First-principles data

[MACE-MPA-0 (machine-learned potential)] PtBi₂ (platinum dibismuthide) (space group I4/mmm, #139): cell volume per atom = 26 Å3/atom; vs experimental value: PtBi2 (Pa-3): volume 25.08 Å³/atom (diffraction)
[MACE-MPA-0+D3(BJ) (machine-learned potential)] Cd₆SeTe₅ (space group Cm, #8): cell volume per atom = 34 Å3/atom
[DFT (PBE)] Al₂Au₃GaTe₆ (space group Cm, #8): cell volume per atom = 33 Å3/atom
[DFT-LDA] InN₃Sc₂ (space group C2/m, #12): cell volume per atom = 11 Å3/atom
[MEAM (force field)] Al₄Ni₃ (space group C2/m, #12) (remark: doubtful: it relaxed to a cell whose proportions differ from the given one's by over 8%): cell volume per atom = 13 Å3/atom
[DFT (PBE)] rock-salt CdS (space group Fm-3m): cell volume per atom = 21 Å3/atom; vs experimental value: CdS (F-43m): volume 24.81 Å³/atom (diffraction)
[PET-MAD-S 1.6 (machine-learned potential)] C₃Ge₂Sn₃ (space group Cmm2, #35): cell volume per atom = 18 Å3/atom
[SevenNet-0+D3(BJ) (machine-learned potential)] In₄S₃Te₃ (space group P1, #1): cell volume per atom = 30 Å3/atom
[PET-MAD-S 1.6 (machine-learned potential)] SrTe₂ (space group Pa3̄, #205): cell volume per atom = 41 Å3/atom
[EAM (force field)] TiAl (titanium aluminide) (space group P4/nmm, #129) (remark: doubtful: it relaxed to a cell whose proportions differ from the given one's by over 8%): cell volume per atom = 17 Å3/atom
[DFT-LDA] Ga₂SSe (space group R3m, #160): cell volume per atom = 22 Å3/atom
[MACE-MPA-0 (machine-learned potential)] CaCoFeMg₉ (space group P6̄m2, #187): cell volume per atom = 22 Å3/atom